MnFeGe2 (P2_1), +1.6% [100] uniaxial strain / PBE / lattice parameter along the a axis 4.785 Å / b lattice parameter 4.694 Å / unit-cell parameter c 4.697 Å / ρ 8.060 g/cm³ / average nearest-neighbor distance 2.393 Å / minimum first-shell coordination distance d_min of Mn 2.419 Å
MgNiCr4O8 (F-43m), +2.4% biaxial strain in the (111) plane / PBEsol / lattice parameter along the a axis 8.362 Å / ρ 4.766 g/cm³ / average nearest-neighbor distance 1.977 Å / minimum first-shell coordination distance d_min of O 1.953 Å / maximum distance from O to its first-shell neighbors 2.008 Å / perpendicular strain ε_⊥ along the (111) normal -2.248 %
Mg2MnOsO6 (P2_1/c) / PBE+U / lattice parameter along the a axis 5.071 Å / b lattice parameter 5.266 Å / unit-cell parameter c 9.302 Å / conventional unit-cell parameter β 121.8 deg
Zr2TaNbN4 (Pmm2), -1% biaxial strain in the (001) plane / r2SCAN / lattice parameter along the a axis 3.034 Å / b lattice parameter 5.477 Å / unit-cell parameter c 5.363 Å / ρ 9.544 g/cm³ / average nearest-neighbor distance 2.214 Å / minimum first-shell coordination distance d_min of N 2.198 Å
antiperovskite Mn3PdN / PBEsol (remark: not the ground state) / lattice parameter along the a axis 3.855 Å / ρ 8.267 g/cm³ / average nearest-neighbor distance 2.087 Å; vs experiment: a = 3.979 Å (diffraction)
CsSb2Se6 (Fd-3m), at 4.5 GPa / PBE / lattice parameter along the a axis 13.07 Å / ρ 5.063 g/cm³ / average nearest-neighbor distance 2.747 Å / minimum first-shell coordination distance d_min of Se 2.636 Å / maximum distance from Se to its first-shell neighbors 2.636 Å / change in cell volume -11.13 %
Mn2TlO4 (Pnma) / PBE+U / lattice parameter along the a axis 9.547 Å / b lattice parameter 2.946 Å / unit-cell parameter c 13.58 Å
marcasite-type RuAs2 (Pnnm), +1.5% [010] uniaxial strain / PBEsol / lattice parameter along the a axis 5.404 Å / b lattice parameter 6.263 Å / unit-cell parameter c 2.966 Å / ρ 8.302 g/cm³ / average nearest-neighbor distance 2.457 Å / minimum first-shell coordination distance d_min of Ru 2.457 Å; vs experiment: RuAs2 (Pnnm): a = 5.428, b = 6.183, c = 2.969 Å (diffraction, on the paper's own axes); unstrained RuAs2 (marcasite, Pnnm): density = 8.25 g/cm³ (from X-ray cell)
GdIrSn (Pnma) / PBE+U / lattice parameter along the a axis 7.101 Å / b lattice parameter 4.589 Å / unit-cell parameter c 8.092 Å
Ba2HgB2O6 (R-3m), under 4 GPa pressure / PBE / lattice parameter along the a axis 5.463 Å / unit-cell parameter c 17.67 Å / ρ 6.466 g/cm³ / average nearest-neighbor distance 1.729 Å / minimum first-shell coordination distance d_min of O 1.388 Å / maximum distance from O to its first-shell neighbors 1.388 Å
Ba2BiNbO6 (P4/mmm), under 7.5 GPa pressure / r2SCAN / lattice parameter along the a axis 4.221 Å / unit-cell parameter c 8.417 Å / ρ 7.447 g/cm³ / average nearest-neighbor distance 2.221 Å / minimum first-shell coordination distance d_min of Nb 1.909 Å / maximum distance from Nb to its first-shell neighbors 2.110 Å
PbGeO2 (Cm) / rev-vdW-DF2 / lattice parameter along the a axis 4.975 Å / b lattice parameter 4.860 Å / unit-cell parameter c 11.63 Å / ρ 7.368 g/cm³ / average nearest-neighbor distance 1.999 Å / conventional unit-cell parameter β 91.27 deg
YSc2Ga2N5 (Imm2) / r2SCAN / lattice parameter along the a axis 3.157 Å / b lattice parameter 4.586 Å / unit-cell parameter c 15.77 Å / ρ 5.650 g/cm³ / average nearest-neighbor distance 2.177 Å / minimum first-shell coordination distance d_min of Y 2.290 Å
FePt2Ni (P4/mmm), +1% uniaxial strain along [001] / PBEsol / lattice parameter along the a axis 3.798 Å / unit-cell parameter c 3.666 Å / ρ 15.85 g/cm³ / average nearest-neighbor distance 2.639 Å / minimum first-shell coordination distance d_min of Ni 2.639 Å / maximum distance from Ni to its first-shell neighbors 2.685 Å; vs experiment: unstrained FePt2Ni (ferronickelplatinum, P4/mmm): a = 3.871, c = 3.635 Å, density = 15.39 g/cm³ (calculated from X-ray cell)
InYAl2N4 (P-42m), +1.5% (110) biaxial strain / PBE / lattice parameter along the a axis 4.729 Å / unit-cell parameter c 4.973 Å / ρ 4.685 g/cm³ / average nearest-neighbor distance 2.024 Å / minimum first-shell coordination distance d_min of Al 1.953 Å / maximum distance from Al to its first-shell neighbors 1.977 Å
MgMn2S4 (Fd-3m) / LDA / lattice parameter along the a axis 9.758 Å / ρ 3.752 g/cm³ / average nearest-neighbor distance 2.310 Å